Simulation summary

Crystal & Space group & experimental value & Functional & Remark & Result \\
\hline
ScTaB4 & Pmmm & - & MACE-MPA-0 (machine-learned potential) & - & G$_{H}$ 214.2 GPa; Young's modulus E in the Hill approximation 503.5 GPa; ν$_{VRH}$ 0.175 \\
D03-ordered Fe$_{3}$Co & - & - & MEAM (force field) & - & G$_{H}$ 79.83 GPa; Young's modulus E in the Hill approximation 210.8 GPa; ΔE$_{mix}$ vs. Im$\bar{3}$m Fe and Im$\bar{3}$m Co -30.72 meV/atom; ν$_{VRH}$ 0.321; isotropic aggregate V$_{P}$ 6.114 km s⁻¹; shear sound speed (polycrystalline) 3.142 km s⁻¹ \\
Pd$_{6}$GeSi$_{2}$ & P$\bar{6}$2m & - & PET-OMat-S (machine-learned potential) & - & G$_{H}$ 36.70 GPa; Young's modulus E in the Hill approximation 102.5 GPa; single-crystal elastic constant C11 212.7 GPa; single-crystal elastic constant C12 159.7 GPa; single-crystal elastic constant C13 153.4 GPa; single-crystal elastic constant C33 161.1 GPa \\
Li4PCl & R-3m & - & PBE & - & G$_{H}$ 17.86 GPa; Young's modulus E in the Hill approximation 42.64 GPa; single-crystal elastic constant C11 66.43 GPa; single-crystal elastic constant C12 11.65 GPa; single-crystal elastic constant C13 6.50 GPa \\
ordered Hf$_{0.25}$Zr$_{0.75}$O$_{2}$ & P1 & - & SevenNet-0 (machine-learned potential) & - & G$_{H}$ 80.56 GPa; Young's modulus E in the Hill approximation 207.6 GPa; highest Γ-point phonon frequency of the simulation cell 694.2 1/cm; formation energy referenced to the P21/c phases of HfO$_{2}$ and ZrO$_{2}$ -0.414 meV/atom; ν$_{VRH}$ 0.288; isotropic aggregate V$_{P}$ 6.379 km s⁻¹ \\
NaCuO$_{2}$ & C2/m & - & PBE & - & G$_{H}$ 30.41 GPa; Young's modulus E in the Hill approximation 78.63 GPa; ν$_{VRH}$ 0.293; isotropic aggregate V$_{P}$ 5.073 km s⁻¹; shear sound speed (polycrystalline) 2.747 km s⁻¹; elastic Debye temperature θ$_{D}$ 396.3 K \\
ordered In$_{0.5}$Al$_{0.5}$As$_{0.25}$Sb$_{0.75}$ & Pm & - & PBEsol & - & G$_{H}$ 23.63 GPa; Young's modulus E in the Hill approximation 61.16 GPa; highest Γ-point phonon frequency of the simulation cell 306.8 1/cm; ν$_{VRH}$ 0.294; Vickers hardness (empirical model) 3.568 GPa; isotropic aggregate V$_{P}$ 4.030 km s⁻¹ \\
Bi3Y2LuO9 & P31m & - & SevenNet-0 (machine-learned potential) & - & G$_{H}$ 31.46 GPa; Young's modulus E in the Hill approximation 86.76 GPa; highest Γ-point phonon frequency of the simulation cell 497.0 1/cm; formation energy referenced to the P3m1 phases of BiYO$_{3}$ and BiLuO$_{3}$ 0.237 meV/atom; ν$_{VRH}$ 0.379; isotropic aggregate V$_{P}$ 4.357 km s⁻¹ \\
InGa3Sb4 & Pmm2 & - & PBE & doubtful & G$_{H}$ 23.49 GPa; Young's modulus E in the Hill approximation 59.51 GPa; ν$_{VRH}$ 0.267; Vickers hardness (empirical model) 3.548 GPa; isotropic aggregate V$_{P}$ 3.721 km s⁻¹; shear sound speed (polycrystalline) 2.099 km s⁻¹ \\
ordered Ga$_{0.5}$Al$_{0.5}$Sb$_{0.75}$As$_{0.25}$ & Fmm2 & - & PBE & - & G$_{H}$ 31.31 GPa; Young's modulus E in the Hill approximation 77.88 GPa; highest Γ-point phonon frequency of the simulation cell 327.0 1/cm; formation energy referenced to the P$\bar{4}$m2 phases of GaAlAs$_{2}$ and GaAlSb$_{2}$ 14.26 meV/atom \\
tavorite-type FeSO$_{4}$F & C2/c & - & SevenNet-0 (machine-learned potential) & not the ground state & G$_{H}$ 28.20 GPa; Young's modulus E in the Hill approximation 69.15 GPa; ν$_{VRH}$ 0.226; isotropic aggregate V$_{P}$ 4.948 km s⁻¹; shear sound speed (polycrystalline) 2.943 km s⁻¹; elastic Debye temperature θ$_{D}$ 418.6 K \\
MgSiO3 & C2/m & MgSiO3 (Pbca): Poisson's ratio 0.215 (295 K, Voigt-Reuss-Hill average of measured elastic constants); MgSiO3 (enstatite, Pbca): Debye temperature 719 K; MgSiO3 (enstatite, orthorhombic pyroxene): shear modulus 75.7 GPa (298 K, isotropic average); MgSiO3 (perovskite, Pnma): longitudinal speed of sound 10.94 km/s (298 K), transverse speed of sound 6.57 km/s (298 K, Brillouin scattering); MgSiO3 (phase not stated): Young's modulus 90 GPa (ceramic) & SevenNet-0+D3(BJ) (machine-learned potential) & - & G$_{H}$ 81.97 GPa; Young's modulus E in the Hill approximation 199.7 GPa; ν$_{VRH}$ 0.218; isotropic aggregate V$_{P}$ 8.265 km s⁻¹; shear sound speed (polycrystalline) 4.964 km s⁻¹; elastic Debye temperature θ$_{D}$ 758.2 K \\
ordered ScAl$_{0.5}$Ga$_{0.5}$O$_{3}$ & R3 & - & MACE-MPA-0+D3(BJ) (machine-learned potential) & - & G$_{H}$ 90.80 GPa; Young's modulus E in the Hill approximation 233.7 GPa; highest Γ-point phonon frequency of the simulation cell 676.8 1/cm; formation energy referenced to the R3c phases of ScAlO$_{3}$ and ScGaO$_{3}$ 4.888 meV/atom; ν$_{VRH}$ 0.287; isotropic aggregate V$_{P}$ 8.157 km s⁻¹ \\
ScAl$_{2}$InO$_{6}$ & R3 & - & SevenNet-l3i5 (machine-learned potential) & - & G$_{H}$ 91.95 GPa; Young's modulus E in the Hill approximation 234.5 GPa; single-crystal elastic constant C11 350.2 GPa; single-crystal elastic constant C12 156.3 GPa; single-crystal elastic constant C13 90.97 GPa; single-crystal elastic constant C33 237.3 GPa \\
ordered Cd$_{0.25}$Hg$_{0.75}$Se$_{0.25}$S$_{0.25}$Te$_{0.5}$ & Cm & - & Stillinger-Weber (force field) & - & G$_{H}$ 18.45 GPa; Young's modulus E in the Hill approximation 49.13 GPa; highest Γ-point phonon frequency of the simulation cell 327.1 1/cm; formation energy referenced to the Cmm2 phases of CdHg$_{3}$Se$_{2}$Te$_{2}$ and CdHg$_{3}$S$_{2}$Te$_{2}$ 0.479 meV/atom; ν$_{VRH}$ 0.332; isotropic aggregate V$_{P}$ 3.127 km s⁻¹ \\
HfTi$_{2}$VO$_{8}$ & Cm & - & PET-OMat-S+D3(BJ) (machine-learned potential) & - & G$_{H}$ 53.66 GPa; Young's modulus E in the Hill approximation 144.6 GPa; highest Γ-point phonon frequency of the simulation cell 854.3 1/cm; formation energy referenced to the Cm phases of Ti$_{3}$VO$_{8}$ and Hf$_{3}$VO$_{8}$ 15.61 meV/atom; ν$_{VRH}$ 0.347; isotropic aggregate V$_{P}$ 6.818 km s⁻¹ \\